First-principles data

Task: estimate the DFT (PBE) result for Ti2HfN3 (P-3m1).
Answer: electronic density of states near the Fermi level (within about 0.2 eV) 0.366 states/eV per atom, direction-averaged ωp 6.482 eV, intraband plasma frequency ωp (E ∥ ab) 6.524 eV, intraband plasma frequency ωp (E ∥ c) 6.397 eV, directionally averaged resistivity–mean free path product 8.110 10⁻¹⁶ Ω m² and ρλ perpendicular to the c-axis 7.694 10⁻¹⁶ Ω m²

Task: estimate the r2SCAN meta-GGA result for Pt4GeSi (P-6m2) (at the lattice parameters of Co4GeSi).
Answer: electronic density of states near the Fermi level (within about 0.2 eV) 0.322 states/eV per atom

Q: What does DFT (PBE) give for SbBN2 (P3m1)?
A: The electronic density of states near the Fermi level (within about 0.2 eV) is 0.267 states/eV per atom and the Fermi velocity averaged over the Fermi surface is 3.735 10⁵ m/s.

Task: estimate the DFT (PBE) result for FePtB2 (Amm2) (on the lattice of FeNiB2).
Answer: electronic density of states near the Fermi level (within about 0.2 eV) 0.437 states/eV per atom, Fermi velocity averaged over the Fermi surface 3.347 10⁵ m/s, spin polarisation of the electronic states near the Fermi level -17.28 % and largest on-site spin moment 0.824 μ_B

Task: estimate the SCAN result for Mn2AlB2 MAB phase (Cmmm).
Answer: electronic density of states near the Fermi level (within about 0.2 eV) 0.295 states/eV per atom, spin polarisation of the electronic states near the Fermi level 49.94 % and largest on-site spin moment 0.510 μ_B
In experiments on it, the ordered moment is 0.71 μB (for Mn, 1.6 K, neutron powder diffraction).

Task: estimate the DFT (PBE) result for MnPtCo2Ni4 (Pmm2).
Answer: electronic density of states near the Fermi level (within about 0.2 eV) 1.469 states/eV per atom, spin polarisation of the electronic states near the Fermi level -19.00 % and largest on-site spin moment 2.637 μ_B

Q: What does SCAN give for Sc2PBr (Fmmm) (under an applied pressure of 3 GPa)?
A: The electronic density of states near the Fermi level (within about 0.2 eV) is 0.567 states/eV per atom.

Q: What does LAK give for Al4Ni2NbTa (Cm) (under an applied pressure of 7.5 GPa)?
A: The electronic density of states near the Fermi level (within about 0.2 eV) is 0.703 states/eV per atom.

Task: estimate the MS2 result for Ir2Si (P63/mmc) (under an applied pressure of 10 GPa).
Answer: electronic density of states near the Fermi level (within about 0.2 eV) 0.447 states/eV per atom

Task: estimate the DFT (PBEsol) result for Al2VBiO6 (R3).
Answer: electronic density of states near the Fermi level (within about 0.2 eV) 0.528 states/eV per atom, spin polarisation of the electronic states near the Fermi level 100 % and largest on-site spin moment 1.790 μ_B

Task: estimate the DFT (PBEsol) result for GaAg4Mn2Si (R-3m).
Answer: electronic density of states near the Fermi level (within about 0.2 eV) 0.334 states/eV per atom, spin polarisation of the electronic states near the Fermi level -14.89 % and largest on-site spin moment 3.868 μ_B

Task: estimate the DFT (PBE) result for Sn2Fe5MnGe2 (Cm) (uniaxially strained by +3% along [100], zero transverse strain).
Answer: electronic density of states near the Fermi level (within about 0.2 eV) 0.583 states/eV per atom, spin polarisation of the electronic states near the Fermi level -5.98 %, largest on-site spin moment 2.203 μ_B, E_strain 9.916 meV atom⁻¹ and uniaxial stress (+ tensile, − compressive) 6.466 GPa